Calculated properties

ordered In0.8Al0.2P0.8Sb0.2 (Cm); PBEsol+D3; cell volume per atom: 25.9 Å³ per atom
In3Cu5O4 (Cm), at 2.5 GPa; GGA-PBE; cell volume per atom: 15.9 Å³ per atom
WSSe (P-6m2), at 3 GPa; PET-OMAD-S+D3(BJ) (machine-learned potential); cell volume per atom: 17.0 Å³ per atom
Hf2Ta2NbC5 (R-3m), +1% biaxial strain in the (0001) plane; GGA-PBEsol; cell volume per atom: 11.6 Å³ per atom
Ga5Li18Si3 (P3m1); PET-OMat-S (machine-learned potential); cell volume per atom: 15.8 Å³ per atom
IrCu3Al8 (C2); SevenNet-0 (machine-learned potential); cell volume per atom: 15.1 Å³ per atom
Ir3Mo (Pm-3m); GGA-PBE; cell volume per atom: 14.6 Å³ per atom; vs expt.: Ir3Mo (P63/mmc): volume 14.29 Å³/atom (diffraction)
PdCo5 (R32); GGA-PBEsol; cell volume per atom: 11.1 Å³ per atom